Computed values

- hexagonal gallium(II) sulfide, freestanding sheet, 4-layer slab: DFT (r2SCAN) theoretical smallest direct gap 2.529 eV; vs experiment: bulk GaS (P63/mmc): smallest direct gap 2.92 eV (modulated reflectance at room temperature)
- ordered KCl0.5Br0.5 [R-3m, no. 166]: HSE06@PBE theoretical smallest direct gap 5.777 eV
- Cd5S4Se [Imm2], (100) surface, 6.2 Å film: HSE06@PBE theoretical smallest direct gap 2.539 eV
- ordered Cd0.5Hg0.5S, thin (11-20)-oriented layer, ~8 Å thick ({110} of the parent cubic lattice): HSE06@PBE theoretical smallest direct gap 1.923 eV